Task: estimate the r2SCAN meta-GGA result for GaSc2Al3N6 (gallium scandium aluminum nitride) (space group Amm2, #38).
Answer: formation energy per atom -1.4 eV per atom

Task: estimate the PET-MAD-S 1.6 (machine-learned potential) result for Ge3Si2C7 (space group Cm, #8).
Answer: formation energy per atom 0.8 eV per atom

Task: estimate the PET-OMat-S (machine-learned potential) result for RuNiAl2 (space group P4/mmm).
Answer: formation energy per atom -0.7 eV per atom

Task: estimate the DFT (PBEsol) result for BaNi2GeAs (space group C2/m, #12) (C2/m ordered phase, 44% dissimilar pairs).
Answer: formation energy per atom -0.6 eV per atom

Task: estimate the BLYP result for GaAlNP (space group Pmm2, #25) (remark: doubtful: it includes the strain energy of another functional's geometry).
Answer: formation energy per atom -0.5 eV per atom

Q: What does DFT (PBE) give for MgZn4CdO6 (magnesium zinc cadmium oxide) (space group P3m1, #156)?
A: The formation energy per atom is -1.5 eV per atom.

Q: What does SevenNet-0 (machine-learned potential) give for InSbSe3 (space group C2/m, #12) (remark: doubtful: it includes the strain energy of another functional's geometry)?
A: The formation energy per atom is -0.4 eV per atom.

Task: estimate the optB88-vdW result for Hf3Nb3C2N4 (space group C2/m, #12) (C2/m ordered phase, 33% dissimilar pairs).
Answer: formation energy per atom -1.5 eV per atom

Task: estimate the DFT-LDA result for Pb2ZrTiO6 (lead zirconium titanium oxide) (space group Pmm2, #25).
Answer: formation energy per atom -2.7 eV per atom

Q: What does DFT (PBE) give for YAlN2 (yttrium aluminum nitride) (space group P4/mmm, #123)?
A: The formation energy per atom is -1.0 eV per atom.

Q: What does revTPSS give for ScAg2 intermetallic (space group I4/mmm, #139) (remark: doubtful: it includes the strain energy of another functional's geometry)?
A: The formation energy per atom is -0.3 eV per atom.

Q: What does PBE+D3(BJ) give for PbMgSe2 (lead magnesium selenide) (space group P-6m2, #187)?
A: The formation energy per atom is -0.6 eV per atom.

Task: estimate the DFT-LDA result for Y2TaNO8 (space group Cm, #8) (remark: doubtful: it includes the strain energy of another functional's geometry).
Answer: formation energy per atom -2.6 eV per atom

Task: estimate the DFT (PBE) result for Ba2ZrSi2O8 (space group P4bm, #100).
Answer: formation energy per atom -3.1 eV per atom

Task: estimate the DFT (PBEsol) result for BaSrHf2O6 (barium strontium hafnium oxide) (space group P4/mmm, #123).
Answer: formation energy per atom -3.4 eV per atom

Task: estimate the DFT (PBE) result for Rb2PtSi2 (rubidium platinum silicide) (space group P-3m1, #164).
Answer: formation energy per atom 0.0 eV per atom

Q: What does DFT-LDA give for PdBrCl (space group Cc, #9)?
A: The formation energy per atom is -0.7 eV per atom.

Task: estimate the DFT (PBE) result for In2NP (space group P3m1, #156).
Answer: formation energy per atom 0.1 eV per atom

Q: What does DFT (PBEsol) give for Fe6PtAu intermetallic (space group P4/mmm, #123)?
A: The formation energy per atom is 0.1 eV per atom.

Q: What does PET-OMat-S (machine-learned potential) give for Pt3Cd3SnSb (space group Pm)?
A: The formation energy per atom is -0.3 eV per atom.

Task: estimate the MACE-MPA-0 (machine-learned potential) result for ScIn2Al3N6 (space group P31m).
Answer: formation energy per atom -0.9 eV per atom

Q: What does DFT (PBEsol) give for BaSr2Zr3O9 (barium strontium zirconium oxide) (space group P4/mmm, #123)?
A: The formation energy per atom is -3.4 eV per atom.

Q: What does DFT (PBE) give for TaRuAgAl (space group F-43m)?
A: The formation energy per atom is -0.1 eV per atom.

Q: What does PET-OMat-S (machine-learned potential) give for SnZnTe2 (tin zinc telluride) (space group P63mc, #186)?
A: The formation energy per atom is -0.3 eV per atom.

Task: estimate the PBE+U result for HoEuReB2 (space group Pnma).
Answer: formation energy per atom 0.1 eV per atom

Q: What does MACE-MPA-0 (machine-learned potential) give for CoNi2Ru intermetallic (space group Cmmm, #65)?
A: The formation energy per atom is 0.1 eV per atom.

Q: What does optB88-vdW give for MnAs (manganese arsenide) (space group Pnma, #62)?
A: The formation energy per atom is -0.2 eV per atom.
Measurements on MnAs (NiAs type, P63/mmc) find a formation enthalpy of -57.7 kJ/mol, or -0.299 eV/atom (298 K).

Q: What does DFT (PBE) give for SrSi2 (strontium silicide) (space group P6/mmm, #191)?
A: The formation energy per atom is -0.3 eV per atom.
As measured, SrSi2 (I41/amd) has a formation enthalpy of -120.9 kJ/mol (298 K, Knudsen effusion mass spectrometry and weight loss).

Q: What does DFT (PBEsol) give for ordered Zn0.5Hg0.5S (space group P3m1, #156)?
A: The formation energy per atom is -0.5 eV per atom.

Task: estimate the r²SCAN+D3(BJ)-ATM result for ordered Sc0.5Al0.5N (space group R-3m, #166).
Answer: formation energy per atom -1.8 eV per atom

Q: What does DFT (PBE) give for MnSi2 (manganese silicide) (space group I4/mmm, #139)?
A: The formation energy per atom is -0.3 eV per atom.

Task: estimate the DFT (PBEsol) result for Li6BiAsO8 (space group P2, #3).
Answer: formation energy per atom -1.8 eV per atom